DFT results

Compound & Symmetry & Case & Functional & Volume [Å³/atom] & lab value \\
\hline
HfOS & P213 & - & DFT-PBEsol & 15.0 & - \\
Pb2SnSiSb4 & I-4 & - & DFT-PBEsol & 27.4 & - \\
TaPtSe4 & C2/c & - & rev-vdW-DF2 & 22.5 & - \\
ScCrIr6 & P4/mmm & - & DFT (LDA) & 13.8 & - \\
ordered Si0.5Sn0.5 & P63mc & - & GFN1-xTB (tight binding) & 27.5 & - \\
Ta4Os2NiPdSn4 & I-4 & - & DFT-r2SCAN & 19.4 & - \\
B5AlN4P2 & R3 & (0001)-plane biaxial strain: -1% & PET-MAD-S 1.6 (machine-learned potential) & 8.8 & - \\
RhCo3Ni2Ga6 & I4/mmm & (110)-plane biaxial strain: -3% & DFT-PBEsol & 12.0 & - \\
As5SbS4Te5 & P3m1 & - & r2SCAN+D3(BJ) & 24.9 & - \\
NaScO2 & R-3m & - & DFT-HSE06 & 14.1 & volume = 11.77 Å³/atom (diffraction) \\
Ga3AlN2As2 & Pm & - & DFT-r2SCAN & 16.4 & - \\
Ti4CrN4 & I4/m & (001)-plane biaxial strain: +1.2% & DFT-PBEsol & 10.0 & - \\